We ran r2SCAN+rVV10 on manganese trihydroxide (Mn(OH)3) in P1, no. 1 and found that its magnetic moment is 0.00 μB per atom.
When lithium yttrium double molybdate (LiYMo2O8) in P-1, no. 2 is calculated with r2SCAN, the magnetic moment is 0.00 μB per atom.
We ran r2SCAN+U on Mg7Mn2O9 in P-31m, no. 162 and found that its average volume per atom is 9.7 Å³ per atom.
We ran HSE06 on ordered Hg0.5Cd0.5Te in Pbam, no. 55 and found that its calculated band gap is 1.05 eV.
When ZrGeTe in P-3m1 is calculated with PBE, the average volume per atom is 26.4 Å³ per atom. Measurements on ZrGeTe (P4/nmm) find a volume of 21.42 Å³/atom (diffraction).
We ran PBE on YNiO3 in Pnma and found that its largest atom-resolved magnetic moment is 1.03 μ_B, its volume magnetization μ0M is 0.00 T and its energy advantage of parallel spin alignment over the best alternative arrangement is -1 meV per magnetic atom. Experiment gives YNiO3 (phase not stated) an ordered moment of 1.4 μB (for Ni, Ni2+ site, expanded octahedra, neutron diffraction).
When rock-salt CoO in Fm-3m (transition: Néel) is calculated with r2SCAN linear response, mean field, the Néel temperature in the mean-field approximation (linear response) is 490 K.
When GdMnGe2O7 in Cmme, no. 67 is calculated with r2SCAN+U, the magnetic moment is 0.00 μB per atom.
When Hf2TaB4N in P6_3/mmc, no. 194 is calculated with r2SCAN, the formation enthalpy is -1.15 eV per atom.
When Lu3AuC in Pm-3m, no. 221 is calculated with r2SCAN, the magnetic moment is 0.23 μB per atom.
When Mg2Co3Cu in P6_3/mmc, no. 194 is calculated with PBE, the largest atom-resolved magnetic moment is 1.41 μ_B, the volume magnetization μ0M is 0.56 T, the magnitude of the spin polarization at the Fermi level is 49 % and the energy advantage of parallel spin alignment over the best alternative arrangement is 6 meV per magnetic atom.
When SrAlSn in P3m1, no. 156 is calculated with r2SCAN, the formation enthalpy is -0.51 eV per atom.
When MgFeB4 in Pbam is calculated with r2SCAN, the magnetic moment is 0.00 μB per atom.
We ran HSE06 on Ba3ZnS4 in P2_1/m, no. 11 and found that its calculated minimum vertical gap between the valence and conduction bands is 2.95 eV.
When La3Cu3As4 in I-43d, no. 220 is calculated with r2SCAN+rVV10, the magnetic moment is 0.00 μB per atom.
We ran PBEsol on BiGaO3 in Cm (compare: mixture) and found that its PBEsol equilibrium volume is 12.92 Å³ per atom and its formation energy calculated with the PBEsol functional is -1.589 eV per atom.